Computed values

Crystal	Space group	Case	measured	Theory	Remark	Result
Ge₂SiO₆	#5	-	-	r2SCAN	-	ν of the most intense IR absorption 968 cm^-1; IIR of the most intense line 1376 km/mol per formula unit; summed intensity of all IR-active modes per unit volume 51.67 km/mol per Å³; maximum zone-center phonon frequency without the nonanalytic correction 1049 cm^-1
hafnium tritelluride (HfTe₃)	#12	-	-	r2SCAN	-	flat-surface solar absorptance 50 %; Q_LSP (−ε′/ε″) at 633 nm 0.00; optical reflectance for 633 nm light 43 %; visible light transmittance of a film 10 nm thick 30 %
Ba₄Sn₃	#220	-	-	a learned potential, quasi-harmonic to first order, on a structure that the potential relaxed and DFT didn't	-	thermal expansion coefficient along the c axis at room temperature from a machine-learned potential 16.0 ×10⁻⁶ K⁻¹
potassium metathioborate (KBS₂)	#167	-	-	r2SCAN	-	ρ_calc 1.90 g/cm³; energy relative to competing phases -51 meV atom⁻¹; cohesive energy 4.26 eV per atom
defect chalcopyrite CdIn2Te4	I-4	-	CdIn2Te4 (I-42m): highest zone-centre phonon = 169 cm⁻¹ (infrared reflectivity)	PBEsol, harmonic	-	PBEsol frequency of the lowest zone-center optical mode (imaginary given as negative) 45 cm^-1; PBEsol maximum zone-center phonon frequency without the nonanalytic term 174 cm^-1; PBEsol frequency of the softest cell-doubling mode (negative values denote imaginary modes) 25 cm^-1; PBEsol minimum phonon frequency ω_min (negative if imaginary, otherwise set to 0) 0 cm^-1; upper edge of the PBEsol phonon spectrum 180 cm^-1; ⟨ωph⟩ from PBEsol 102 cm^-1
Ba3MgGeN4	Pnna	-	-	derived from HSE06 and from r²SCAN's bands fitted to HSE06's (with spin-orbit coupling)	-	calculated fundamental gap including spin–orbit effects 2.37 eV
Ag2PdCl4	P4/mmm	-	-	r²SCAN+rVV10 with independent particles and HSE06's gap, where absorption reaches 1 per μm	by direct transitions alone, 1.13 eV above the indirect gap	absorption onset (α = 1 μm⁻¹) 3.13 eV
CsBiSb	#12	-	-	r²SCAN+rVV10	-	electric field gradient Vzz at the Sb site -44.42 10²¹ V/m²; EFG asymmetry parameter η at Sb 0.33; highest ¹²¹Sb NQR frequency 171.4 MHz
2H-WSe2	P63/mmc	-	-	r²SCAN+rVV10	-	total magnetic moment per atom 0.00 μ_B/atom
LaPd₂Si₂	#139	-	-	r²SCAN+rVV10	-	total magnetic moment per atom 0.00 μ_B/atom
ScAl₂B₄	#71	-	-	PBEsol	-	atomic volume 9.7 A^3/atom
Li3Au	Fm-3m	-	-	PBEsol	-	electrical resistivity of a square nanowire 8 nm wide at room temperature 38.9 μΩ-cm
orthorhombic perovskite potassium cadmium fluoride	-	-	-	r2SCAN	-	calculated E_gap 4.11 eV
KSrAu₂Sb₂	#164	-	-	phonons alone in PBEsol, at 300 K	-	electron mean free path at room temperature 16.9 nm
BaNiO₂	#63	-	-	an independent-particle absorption spectrum (r²SCAN+rVV10, shifted to HSE06's gap)	-	Δn(589 nm) 0.357; index of refraction n for 589 nm light 2.23; calculated offset of the absorption edge above Eg 0.22 eV
Ba₃O₂Te	#139	-	-	r2SCAN	-	calculated smallest direct band-gap energy Eg,dir 2.45 eV
LiLaSb2	P4/nmm	interstitial Li	-	r²SCAN+rVV10	-	interstitial lithium binding energy 0.99 eV; voltage on addition of one Li atom 0.99 V; volume occupied by a single inserted Li atom 9.6 Å^3; ΔM_tot of the cell on adding one Li atom 0.00 μ_B
antifluorite diberyllium boride	#225	-	-	r2SCAN	-	minimum ħω_p over polarizations 9.21 eV; flat-surface solar absorptance 5 %; Q_LSP (−ε′/ε″) at 633 nm 9.87; optical reflectance for 633 nm light 96 %; polarization contrast in reflectance at 633 nm 0 points; ωp,mid/ωp,max (principal values) 1
radium iodide (RaI₂)	#225	-	RaI2 (BaI2 type, orthorhombic, Pnma): density = 5.83 g/cm³ (X-ray diffraction)	r²SCAN+rVV10	-	ρ_calc 5.35 g/cm³; energy relative to competing phases 33 meV atom⁻¹; cohesive energy 3.56 eV per atom
CsCu₃O₂	#164	-	-	HSE06	-	calculated smallest direct band-gap energy Eg,dir 2.97 eV; ρ_calc 4.36 g/cm³; energy relative to competing phases -27 meV atom⁻¹
CaCuSi	P-6m2	-	-	r2SCAN	-	ΔHf -0.42 eV per atom
ThPtSi	#109	-	-	r2SCAN	-	total magnetic moment per atom 0.00 μ_B/atom
chromium trioxide (CrO₃)	#40	-	volume = 14.71 Å³/atom (diffraction)	r2SCAN	-	atomic volume 14.7 A^3/atom
Zr₆CoAs₂	#189	-	-	r2SCAN	-	ρ_calc 7.21 g/cm³; energy relative to competing phases 11 meV atom⁻¹; cohesive energy 5.74 eV per atom; D(EF) 0.78 per eV per atom
YNb₃S₆	#8	temperature: 300	-	r2SCAN	-	κL along the highest-κ direction at room temperature (r2SCAN, BTE) 15.68 W m⁻¹ K⁻¹; lowest directional κL at room temperature (r2SCAN) 5.77 W m⁻¹ K⁻¹; lattice thermal conductivity anisotropy κ_max/κ_min at room temperature (r2SCAN) 2.7; lattice contribution to the thermal conductivity at room temperature (directional average, single isotope per element, r2SCAN + BTE) 11.83 W m⁻¹ K⁻¹; mean relative phonon linewidth at room temperature (r2SCAN) 0.4 %; four-phonon scattering fraction for heat-carrying modes at room temperature from the Boltzmann transport equation with r2SCAN 3 %
Tl3PO4	P-3	-	-	r²SCAN+rVV10	-	ΔHf -1.69 eV per atom
LiSn₄Se₈	#216	-	-	r²SCAN+rVV10	-	ΔHf -0.55 eV per atom
SrOBr2	R3m	-	-	TASK	-	calculated energy difference ΔEg between the smallest direct and fundamental band gaps in TASK 0.34 eV
BiF4	P4/nbm	-	-	r²SCAN+rVV10	-	ρ_calc 6.83 g/cm³; cohesive energy 3.38 eV per atom; D(EF) 0.332 per eV per atom
delafossite AgRhO2	R-3m	-	-	r2SCAN	-	ρ_calc 7.88 g/cm³; energy relative to competing phases -1 meV atom⁻¹
SrTiN2	P4/nmm	-	-	r2SCAN	-	ε_inf 7.27
Sc2Ni12P7	P-6	-	-	r²SCAN, from the optical spectrum	-	Drude plasma frequency 1.80 eV